MACE-MPA-0 (machine-learned potential) predicts that CsSe<sub>2</sub>O<sub>6</sub> (space group Fd-3m) has an energy of formation of -0.82 eV/atom.
rev-vdW-DF2 predicts that MnCoNi2 (space group Pmmm) (remark: doubtful: it includes the strain energy of another functional's geometry) has an energy of formation of 0.01 eV/atom.
DFT (r2SCAN) predicts that Ti<sub>2</sub>MoRu<sub>3</sub>Si<sub>3</sub> (space group Amm2) has an energy of formation of -0.71 eV/atom.
When Bi8Te9 (R-3m) is measured, the formation enthalpy is -286.9 kJ/mol, or -0.1749 eV/atom (powder, 298 K, EMF of concentration cells). r2SCAN+rVV10 gives Bi8Te9 (space group R-3m) (remark: doubtful: it includes the strain energy of another functional's geometry) an energy of formation of -0.24 eV/atom.